In experiments on NbTe2 (C2/m), the band gap is 0 eV (a metal, no gap). 1T-niobium ditelluride (space group No. 164) was studied in HSEsol, where its calculated band gap E_g equals 0.00 eV.
Within DFT-PBEsol, Mg3W2N6 (space group No. 139) is found to have a calculated band gap E_g of 0.00 eV.
Within DFT-r2SCAN, YZn2Ge (space group P4/mmm) is found to have a calculated band gap E_g of 0.00 eV.
In the lab, Cd3ZnO4 (alloy, Fm-3m) shows an optical gap of 2.8 eV. Cd3ZnO4 (space group Pm) was studied in optB88-vdW, where its calculated band gap E_g equals 0.00 eV.
Within MN15, Ga2Al2As3Sb (space group Cmm2) (+1% uniaxial strain along [010]) is found to have a calculated band gap E_g of 2.29 eV.
In the lab, unstrained MgSe (zincblende, F-43m) shows a band gap of 4.0 eV. Within r2SCAN+D3(BJ), magnesium selenide (MgSe) (space group No. 136) (+0.8% biaxial strain in the (100) plane) is found to have a calculated band gap E_g of 3.37 eV.
MgZnIn4O8 (space group F-43m) (-1.5% uniaxial strain along [111]) was studied in DFT-HSE06, where its calculated band gap E_g equals 3.23 eV.
Within DFT-HSE06, W3Se2Te4 (space group No. 187) (-2.4% uniaxial strain along [0001], other dimensions held) is found to have a calculated band gap E_g of 0.61 eV.
Within DFT-HSE06, Na2MoF5 (space group No. 123) (remark: not the ground state) is found to have a calculated band gap E_g of 2.53 eV.
Within vdW-DF-cx, Cd2SnSiAs4 (space group No. 121) (+3.6% uniaxial strain along [100]) is found to have a calculated band gap E_g of 0.00 eV.
SnPt2Se6 (space group C2/m) was studied in HISS+SOC, where its calculated band gap E_g equals 0.88 eV.
Al7As2Sb5 (space group R3m) was studied in rVV10, where its calculated band gap E_g equals 0.30 eV.